Calculated properties

## La2CuGeN (P2_1/m, #11)
r2SCAN results
volume: 21.4 Å³/atom

## MgPdAuGa (F-43m)
r2SCAN results
volume: 15.8 Å³/atom

## Ti10Sn6Sb (P-31m, #162)
r2SCAN results
volume: 19.1 Å³/atom

## Y2MnCo (R3m, #160)
r²SCAN+rVV10 results
volume: 23.2 Å³/atom

## KO2 (P2_1/c, #14)
r2SCAN results
volume: 16.8 Å³/atom
expt.: KO2 (I4/mmm): volume = 18.16 Å³/atom (diffraction)

## Na3LiPa2Te6 (C2/m)
r²SCAN+rVV10 results
volume: 31.5 Å³/atom

## YPSe (Pnma, #62)
r2SCAN results
volume: 21.7 Å³/atom

## FrMo2O6 (Fd-3m)
r²SCAN+U results
volume: 15.3 Å³/atom